Simulation summary

ZrPCl [P3m1, trigonal], -1.6% biaxial strain in the (0001) plane by PBE+D3(BJ) → a-axis length 3.603 Å, c-axis length 5.961 Å, mass density 3.906 g/cm³, avg. NN distance r_NN 2.564 Å, shortest Zr nearest-neighbour distance 2.493 Å, d_max from Zr to its first coordination shell 2.704 Å
Sn2Ge2Se3Te [Pm], +1.5% biaxial strain in the (001) plane by rev-vdW-DF2 → a-axis length 4.702 Å, unit-cell parameter b 4.148 Å, c-axis length 11.33 Å, mass density 5.616 g/cm³, avg. NN distance r_NN 2.690 Å, shortest Ge nearest-neighbour distance 2.588 Å
monoclinic InSe [C2/m, monoclinic] by PBE+D3(BJ) → a-axis length 11.85 Å, unit-cell parameter b 4.128 Å, c-axis length 4.503 Å, mass density 6.253 g/cm³, avg. NN distance r_NN 2.683 Å, ∠(a, c) of the conventional cell 110.8 degrees; vs measured: InSe (rhombohedral, R3m): density = 5.53 g/cm³
CuCo2Ge2 [Pmma, orthorhombic], +1.6% biaxial strain in the (100) plane by PBE → a-axis length 4.960 Å, unit-cell parameter b 3.937 Å, c-axis length 6.784 Å, mass density 8.188 g/cm³, avg. NN distance r_NN 2.434 Å, shortest Ge nearest-neighbour distance 2.405 Å
ordered Sc0.5Al0.5N [R-3m, rhombohedral], +2% uniaxial strain along [11-20] by r2SCAN → a-axis length 3.039 Å, c-axis length 14.72 Å, mass density 4.177 g/cm³, avg. NN distance r_NN 2.088 Å, shortest N nearest-neighbour distance 2.055 Å, d_max from N to its first coordination shell 2.216 Å
GeSiCSn [Pmm2, orthorhombic], at 12 GPa by r2SCAN → a-axis length 3.144 Å, unit-cell parameter b 3.858 Å, c-axis length 5.368 Å, mass density 5.902 g/cm³, avg. NN distance r_NN 2.055 Å, shortest C nearest-neighbour distance 1.860 Å
La3NbO7 [Cmcm, orthorhombic] by PBE → a-axis length 11.19 Å, unit-cell parameter b 7.626 Å, c-axis length 7.825 Å, mass density 6.183 g/cm³, avg. NN distance r_NN 2.168 Å, shortest La nearest-neighbour distance 2.343 Å; vs measured: a = 11.167, b = 7.629, c = 7.753 Å (diffraction, on the paper's own axes)
HfMoO5 [C2, monoclinic] by PBEsol → a-axis length 12.88 Å, unit-cell parameter b 4.875 Å, c-axis length 5.555 Å, mass density 6.921 g/cm³, avg. NN distance r_NN 1.875 Å, ∠(a, c) of the conventional cell 102.8 degrees
Zr2CoSn4 [Cmcm, orthorhombic] by PBE → a-axis length 4.227 Å, unit-cell parameter b 33.45 Å, c-axis length 4.230 Å
Ta5Cr3Al2C6 [P3m1, trigonal], +3% biaxial strain in the (0001) plane by PBE → a-axis length 3.175 Å, c-axis length 22.74 Å, mass density 9.925 g/cm³, avg. NN distance r_NN 2.242 Å, shortest Cr nearest-neighbour distance 2.106 Å, d_max from Cr to its first coordination shell 2.190 Å
ordered Hf0.5Zr0.5O2 [P-4m2, tetragonal], +1% uniaxial strain along [001] by PBE → a-axis length 3.602 Å, c-axis length 5.307 Å, mass density 8.047 g/cm³, avg. NN distance r_NN 2.068 Å, shortest Hf nearest-neighbour distance 2.062 Å, d_max from Hf to its first coordination shell 2.062 Å
AuCu2Sn3 [Cm, monoclinic] by r2SCAN → a-axis length 12.69 Å, unit-cell parameter b 4.236 Å, c-axis length 8.976 Å, mass density 9.363 g/cm³, avg. NN distance r_NN 2.613 Å, ∠(a, c) of the conventional cell 90.48 degrees
MgMn5O7F [R3m, rhombohedral] by PBE+U → a-axis length 6.150 Å, c-axis length 15.26 Å
Al2PN [P-4m2, tetragonal], at 2 GPa by PBE → a-axis length 3.484 Å, c-axis length 4.887 Å, mass density 2.770 g/cm³, avg. NN distance r_NN 2.063 Å, average distance from the Al site to its 4 nearest neighbors 2.139 Å
BiSb3S2Te4 [Cm, monoclinic], -0.8% uniaxial strain along [100] by PBE+D3(BJ) → a-axis length 19.37 Å, unit-cell parameter b 4.180 Å, c-axis length 7.240 Å, mass density 6.567 g/cm³, avg. NN distance r_NN 2.889 Å, shortest Bi nearest-neighbour distance 3.022 Å
ordered Ca0.5Sr0.5TiO3 [Amm2, orthorhombic], -3% biaxial strain in the (001) plane by r2SCAN → a-axis length 7.502 Å, unit-cell parameter b 5.331 Å, c-axis length 5.673 Å, mass density 4.676 g/cm³, avg. NN distance r_NN 1.991 Å, shortest Ti nearest-neighbour distance 1.843 Å
ordered AlP0.5Sb0.5 [P3m1, trigonal] by r2SCAN → a-axis length 4.102 Å, c-axis length 6.787 Å, mass density 3.471 g/cm³, avg. NN distance r_NN 2.456 Å, shortest Sb nearest-neighbour distance 2.591 Å, d_max from Sb to its first coordination shell 2.665 Å
ZrNiSi2 [Pmc21, orthorhombic], +0.5% biaxial strain in the (100) plane by r2SCAN → a-axis length 2.935 Å, unit-cell parameter b 6.848 Å, c-axis length 5.994 Å, mass density 5.681 g/cm³, avg. NN distance r_NN 2.448 Å, shortest Zr nearest-neighbour distance 2.747 Å
HfSnSe2S2, sheet, -1.6% uniaxial strain in its plane, at right angles to a shortest lattice vector by PBE → a-axis length 3.732 Å, unit-cell parameter b 6.503 Å, avg. NN distance r_NN 2.586 Å, thickness t measured between outermost atomic centres 3.113 Å, shortest Hf nearest-neighbour distance 2.507 Å, d_max from Hf to its first coordination shell 2.760 Å
Zr3NbTi4Si8 [Pmm2, orthorhombic], +1.6% biaxial strain in the (001) plane by PBE → a-axis length 3.798 Å, unit-cell parameter b 7.763 Å, c-axis length 8.823 Å, mass density 4.996 g/cm³, avg. NN distance r_NN 2.687 Å, shortest Zr nearest-neighbour distance 2.759 Å
MnFeNi6 [P4/mmm, tetragonal], -0.8% uniaxial strain along [001] by PBE → a-axis length 3.569 Å, c-axis length 7.059 Å, mass density 8.550 g/cm³, avg. NN distance r_NN 2.497 Å, shortest Ni nearest-neighbour distance 2.488 Å, d_max from Ni to its first coordination shell 2.531 Å
TaNbN2 [P-6m2] by PBEsol → a-axis length 2.928 Å, c-axis length 5.727 Å, mass density 11.79 g/cm³, avg. NN distance r_NN 2.214 Å, shortest Ta nearest-neighbour distance 2.213 Å, d_max from Ta to its first coordination shell 2.213 Å
RuCoNi2 [Cc, monoclinic], -1.2% uniaxial strain along [100] by PBE → a-axis length 5.057 Å, unit-cell parameter b 8.927 Å, c-axis length 4.810 Å, mass density 9.882 g/cm³, avg. NN distance r_NN 2.502 Å, shortest Co nearest-neighbour distance 2.486 Å
OsSnO [Pmn21, orthorhombic], -1.2% biaxial strain in the (001) plane by PBEsol → a-axis length 2.860 Å, unit-cell parameter b 5.075 Å, c-axis length 6.515 Å, mass density 11.41 g/cm³, avg. NN distance r_NN 2.097 Å, shortest O nearest-neighbour distance 2.040 Å